DFT results

When Ag₂CoLa₄ in C2/m, no. 12 (at 8 GPa) is calculated with hybrid DFT (HSE06), the volume is 24 Å³/atom.
When ordered KI₁.₅Br₀.₅ in C2/m, no. 12 is calculated with DFT (r2SCAN), the volume is 50 Å³/atom.
We ran AM05 on AlAgF6 in R-3 (-1% uniaxial strain along [0001]) and found that its volume is 12 Å³/atom.
We ran rVV10 on C10H22 in P-1 and found that its volume is 7 Å³/atom. In experiments on it, the volume is 7.93 Å³/atom (150 K, diffraction).
When NiPdSi in P4/nmm, no. 129 is calculated with DFT (r2SCAN), the volume is 13 Å³/atom.
When C₇Cr₃Ta₄ in R3, no. 146 (spins parallel) is calculated with DFT (PBEsol), the volume is 10 Å³/atom.
When Sr2ZrTaO6 in Fm-3m is calculated with MACE-MPA-0 (machine-learned potential), the volume is 14 Å³/atom.
We ran DFT (LDA) on FePt4Zn in P4/mmm (-3% biaxial strain in the (001) plane) and found that its volume is 13 Å³/atom.
When BiO₂ in I4₁/amd, no. 141 is calculated with DFT (PBEsol), the volume is 18 Å³/atom. Experiment gives BiO2 (P21/m) a volume of 23.80 Å³/atom (298 K, diffraction).
When Rh2Al3 in P-3m1 is calculated with AM05, the volume is 15 Å³/atom.
When ordered Si₀.₅Ge₀.₄Sn₀.₁ in Imm2, no. 44 (at 2 GPa) is calculated with GAM, the volume is 23 Å³/atom.
When Al₃Ga₂O₈ in C2/m, no. 12 is calculated with MACE-MPA-0 (machine-learned potential), the volume is 10 Å³/atom.
When MgCeRu2P2 in P-3m1 is calculated with r2SCAN+rVV10, the volume is 16 Å³/atom.
When HfFeNiSi2 in I-4m2 is calculated with DFT (r2SCAN), the volume is 13 Å³/atom.
We ran r2SCAN+D3(BJ) on C₁₄N₂H₆SeO in P1, no. 1 and found that its volume is 10 Å³/atom.
When In₂O₃ in Cmc2₁, no. 36 (+1.5% biaxial strain in the (001) plane) is calculated with DFT (PBEsol), the volume is 20 Å³/atom. As measured, unstrained In2O3 (R-3c) has a volume of 12.61 Å³/atom (diffraction).